Computed values

Compound & Space group & Case & experiment & Method & Calculated bandgap energy [eV] \\
\hline
alpha-CsCl & Pm-3m & - & band gap 8.3 eV & B3LYP & 6.95 \\
wurtzite aluminum nitride & P6$_{3}$mc, no. 186 & (10-10)-oriented surface, 10.8 Å thick film & bulk AlN (wurtzite, P63mc): band gap 6.2 eV (300 K, direct) & HSE06@PBE & 3.88 \\
orthorhombic AlGaInP$_{3}$ & C222$_{1}$, no. 20 & (110)-oriented surface, 10.6 Å thick film & - & HSE06@PBE & 1.39 \\
trigonal Ge$_{2}$C$_{3}$Si$_{3}$ & P3m1, no. 156 & - & - & DFT (LDA) & 0.00 \\